Computed values

compound & space group & system & measured & method & remark & result \\
\hline
CdGa4Sb4Se & Cm, #8 & tellurium substituting for antimony (site 2 of 4), site fraction 1/12 & - & r²SCAN+SOC & doubtful: it includes the strain energy of another functional's geometry & substitution energy 0.45 eV \\
InSn2 & - & (001)-oriented film, approximately 7 Å thick & - & PBEsol+SOC & - & work function 4.05 eV \\
WSnF5 & C2/c, #15 & - & - & r²SCAN+SOC & - & formation energy -2.07 eV/atom \\
Ta6MoC7 & C2/m, #12 & vanadium substituting for tantalum (site 1 of 3), site fraction 1/18 & - & r2SCAN & - & substitution energy 0.41 eV \\
(10-11) MgCoO3 surface & R-3, #148 & d_slab = 8.1 Å & - & WC & - & largest spin moment on one atom 1.986 μB \\
Sc3PtGa5 & P-62m, #189 & neutral platinum-on-scandium antisite defect, pure-element reservoirs, 27-atom supercell & - & HSE06 & doubtful: it includes the strain energy of another functional's geometry & formation energy 2.12 eV \\
CaIrCoSi2 & I-4m2, #119 & - & - & PET-OMat-S (machine-learned potential) & - & lowest optical phonon at the zone centre (negative if imaginary) 171.8 cm⁻¹ \\
(110) BeCd2O3 surface & Cmc21, #36 & d_slab = 5.0 Å & - & HSE12 & - & ionization energy 6.34 eV \\
Co10Ni3Pt3 & Imm2, #44 & - & - & MACE-MPA-0 (machine-learned potential) & - & bulk modulus 218 GPa \\
NiIn5 & I4/mcm, #140 & neutral missing nickel atom, In-rich case, periodic cell with 24 atoms & - & LDA & doubtful: it includes the strain energy of another functional's geometry & formation energy 0.38 eV \\
Sr2Pd4As3 & C2, #5 & neutral boron in an interstitial position, periodic cell with 36 atoms & - & HSE06 & doubtful & density of states within about 0.4 eV of the Fermi level 0.259 states/eV per atom \\
LaCN2F & Cmcm, #63 & - & - & r²SCAN+SOC & doubtful: it includes the strain energy of another functional's geometry & formation energy -1.92 eV/atom \\
CdZn2Te3 & Imm2, #44 & - & - & r²SCAN+D4 & - & volume 30.2 Å³/atom \\
SbTeBr & P3m1 & sheet, 5 layers & - & r²SCAN+D3(BJ) & - & mean distance to the nearest neighbour 2.982 Å; height between the outermost atoms 30.04 Å; mean spacing of the layers 6.631 Å \\
Mo2Se3Te & Pm & sheet, 3 layers & - & LDA & - & density of states within about 0.2 eV of the Fermi level 0.245 states/eV per atom \\
CrRh8 & - & (100)-oriented film, approximately 8 Å thick, {110} in cubic notation, with iridium replacing the outermost rhodium & - & PBEsol & - & work function 5.02 eV \\
Na3BrI2 & I4/mmm, #139 & - & - & PET-OMAD-S (machine-learned potential) & - & volume 30.7 Å³/atom \\
(110) TiO2-II surface & Pbcn, #60 & d_slab = 3.5 Å & TiO2 (Pbcn): band gap = 3.18 eV (powder, nanostructure, valence-loss EELS and UV-VIS diffuse reflectance) & HISS & - & theoretical band gap 5.73 eV \\
La5Ga4Al & P4/mmm, #123 & neutral missing gallium atom (site 1 of 2), periodic cell with 40 atoms & - & LDA & - & density of states within about 0.4 eV of the Fermi level 0.719 states/eV per atom \\
B2 MnRh & - & neutral missing rhodium atom, periodic cell with 32 atoms & - & LDA & - & density of states within about 0.4 eV of the Fermi level 0.935 states/eV per atom; spin polarisation near the Fermi level 52.94 %; net spin moment of the cell 61.41 μB; largest spin moment on one atom 3.279 μB \\
NiAu & - & (001)-oriented film, thickness ≈ 14 Å, Cu substituted for the outermost Au & - & r2SCAN & - & density of states within about 0.2 eV of the Fermi level 0.703 states/eV per atom; spin polarisation near the Fermi level -53.10 %; largest spin moment on one atom 0.662 μB \\
InGaSTe & P-3m1, #164 & two-dimensional (2D) nanosheet, 2 monolayers & - & r²SCAN+rVV10 & - & ionization energy 4.89 eV \\
SnPt2O6 & C2/m, #12 & - & - & PBEsol & doubtful & hole mass (harmonic mean over directions) 2.132 m_e \\
La3Pt4 & R-3, #148 & - & - & r²SCAN+SOC & - & density of states within about 0.4 eV of the Fermi level 0.471 states/eV per atom \\
AlGa3P4S12Se4 & P1, #1 & - & - & HSE06 & doubtful: it includes the strain energy of another functional's geometry & energy of mixing from AlPS3Se and GaPS3Se in the P1 structure 0.036 meV/atom \\
Sr2PdAg3Sb4 & P-4m2 & neutral Ag-on-Sb antisite (site 3 of 3), 40-atom cell & - & TASK & - & density of states within about 0.4 eV of the Fermi level 0.320 states/eV per atom \\
(100) Ba2HgSbBi surface & Cmc21, #36 & d_slab = 7.4 Å & - & HSE06 & - & electron affinity 2.69 eV \\
MoCl4 & C2/m, #12 & - & formation enthalpy = -504.2 kJ/mol (monoclinic, 298 K) & r²SCAN+rVV10 & - & formation energy -1.15 eV/atom \\
EuIrAl4Si2 & P4/mmm & Zr substituting for Eu, 1 in 4 & - & HSE06 & - & density of states within about 0.4 eV of the Fermi level 0.209 states/eV per atom; spin polarisation near the Fermi level 4.07 %; net spin moment of the cell 20.88 μB; largest spin moment on one atom 6.946 μB \\
Ta3S4 & P63/m, #176 & - & - & PET-OMat-S (machine-learned potential) & - & lowest optical phonon at the zone centre (negative if imaginary) 70.48 cm⁻¹ \\
CaCdNb4O12 & C2/m, #12 & - & - & PBEsol & - & volume 12.8 Å³/atom \\
Ga8BiSe7 & C2/m, #12 & closely spaced dopants & - & r²SCAN+D3(BJ) & - & theoretical gap between filled and empty levels 0.303 eV \\